First-principles data

With LAK, we obtain for K3GdF6 in P21/c a spin moment of Gd of 6.89 μB.
Calculations on BaGd2ZnO5 in Pnma with r²SCAN+rVV10 yield a spin moment of Gd of 6.86 μB.
With vdW-DF2, we obtain for GdNi in Cmcm a spin moment of Gd of 6.95 μB and a spin moment of Ni of 0.02 μB. In experiments on it, the ordered moment is 0.11 μB (orthorhombic CrB type, for Ni, 25 K, Ni L2).
With LAK, we obtain for scheelite lithium gadolinium fluoride a spin moment of Gd of 6.92 μB.
With LAK, we obtain for Ba2GdInTe5 in Cmc21 a spin moment of Gd of 7.04 μB.
With optB88-vdW, we obtain for GdPd3 in Pm-3m a spin moment of Gd of 6.93 μB.
Calculations on Gd5Si3 in P63/mcm with revPBE yield a spin moment of Gd of 7.19 μB.
With LDA, we obtain for CsGdCdSe3 in Cmcm a spin moment of Gd of 6.86 μB.
With r²SCAN+rVV10, we obtain for Gd4GaSbS9 in Aea2 a spin moment of Gd of 6.97 μB.